Simulation summary

With DFT (PBEsol), we obtain for hcp ruthenium (under 3 GPa) an elastic constant C13 of 204.6 GPa, an elastic constant C33 of 728.9 GPa, an elastic constant C44 of 211.7 GPa, a Poisson's ratio (Hill average) of 0.249, a longitudinal speed of sound in a polycrystal of 7.203 km/s and a transverse speed of sound in a polycrystal of 4.165 km/s. When Ru (P63/mmc) at ambient pressure is measured, the Poisson's ratio is 0.245 (single crystal, Hill average of measured single-crystal constants). When Ru (hcp, P63/mmc) at ambient pressure is measured, the C13 is 168.2 GPa (single crystal, 298 K, adiabatic), the longitudinal speed of sound is 6530 m/s (293 K) and the transverse speed of sound is 3740 m/s. When Ru (hexagonal, P63/mmc) at ambient pressure is measured, the C33 is 624 GPa (single crystal, 298 K) and the C44 is 181 GPa (single crystal, 298 K).

With DFT (PBEsol), we obtain for zinc silicon nitride in R-3m (-1.6% equibiaxial strain in (0001)) an elastic constant C13 of 115.8 GPa, an elastic constant C33 of 542.9 GPa, an elastic constant C44 of 67.98 GPa, an energy relative to the unstrained cell of 9.810 meV/atom, a mean in-plane stress, positive in tension of -10.92 GPa and a Poisson's ratio (Hill average) of 0.289.

With DFT (PBEsol), we obtain for InAl2P2As in P3m1 an elastic constant C13 of 41.21 GPa, an elastic constant C33 of 145.1 GPa, an elastic constant C44 of 32.54 GPa, a Poisson's ratio (Hill average) of 0.283, a Vickers hardness (empirical estimate) of 5.685 GPa and a longitudinal speed of sound in a polycrystal of 5.794 km/s.

With DFT (PBEsol), we obtain for ordered Sc0.5In0.5N in P4/nmm an elastic constant C13 of 130.9 GPa, an elastic constant C33 of 316.9 GPa, an elastic constant C44 of 135.8 GPa, a Poisson's ratio (Hill average) of 0.240, a longitudinal speed of sound in a polycrystal of 7.373 km/s and a transverse speed of sound in a polycrystal of 4.313 km/s.

Calculations on TaCoNiAl in P4mm with DFT (PBEsol) yield an elastic constant C13 of 162.0 GPa, an elastic constant C33 of 306.5 GPa, an elastic constant C44 of 135.1 GPa, a Drude plasma energy (mean over directions) of 4.829 eV, a Drude plasma energy (in the basal plane) of 5.325 eV and a resistivity times mean free path, ρλ (mean over directions) of 9.135 10⁻¹⁶ Ω m².

With DFT (PBEsol), we obtain for IrCu2 in I4/mmm an elastic constant C13 of 195.2 GPa, an elastic constant C33 of 234.1 GPa, an elastic constant C44 of 121.8 GPa, a Drude plasma energy (mean over directions) of 6.545 eV, a Drude plasma energy (in the basal plane) of 7.580 eV and a Drude plasma energy (along c) of 3.686 eV.

Calculations on ZrMoSi2 in R-3m (on the lattice of ZrTaSi2) with DFT (r2SCAN) yield an elastic constant C13 of 99.40 GPa, an elastic constant C33 of 158.2 GPa, an elastic constant C44 of 82.40 GPa, a Drude plasma energy (mean over directions) of 3.487 eV, a Drude plasma energy (in the basal plane) of 3.943 eV and a Drude plasma energy (along c) of 2.320 eV.

With DFT (r2SCAN), we obtain for Ta2CuAl in P4/mmm an elastic constant C13 of 130.5 GPa, an elastic constant C33 of 242.5 GPa, an elastic constant C44 of 123.0 GPa, a Drude plasma energy (mean over directions) of 4.911 eV, a Drude plasma energy (in the basal plane) of 5.571 eV and a resistivity times mean free path, ρλ (mean over directions) of 10.69 10⁻¹⁶ Ω m².

With DFT (PBEsol), we obtain for Nb2MoRu in P4/mmm an elastic constant C13 of 149.7 GPa, an elastic constant C33 of 430.9 GPa, an elastic constant C44 of 79.97 GPa, a Drude plasma energy (mean over directions) of 4.393 eV, a Drude plasma energy (in the basal plane) of 4.483 eV and a Drude plasma energy (along c) of 4.209 eV.

Calculations on AgNCO in R3m with DFT (PBEsol) yield an elastic constant C13 of 29.11 GPa, an elastic constant C33 of 70.14 GPa, an elastic constant C44 of 1.94 GPa, a Poisson's ratio (Hill average) of 0.445, a longitudinal speed of sound in a polycrystal of 2.875 km/s and a transverse speed of sound in a polycrystal of 0.908 km/s.

Calculations on TiNbN2 in P-6m2 with DFT (PBEsol) yield an elastic constant C13 of 116.9 GPa, an elastic constant C33 of 791.3 GPa, an elastic constant C44 of 147.1 GPa, a Drude plasma energy (mean over directions) of 3.485 eV, a Drude plasma energy (in the basal plane) of 3.813 eV and a Drude plasma energy (along c) of 2.710 eV. Experimentally, Ti0.5Nb0.5N (alloy, Fm-3m) has a plasma energy of 8.67 eV (film, ellipsometry).

With DFT (r2SCAN), we obtain for BaAlSi in P-6m2 an elastic constant C13 of 21.57 GPa, an elastic constant C33 of 80.92 GPa, an elastic constant C44 of 37.57 GPa, a Drude plasma energy (mean over directions) of 3.367 eV, a Drude plasma energy (in the basal plane) of 3.788 eV and a Drude plasma energy (along c) of 2.305 eV.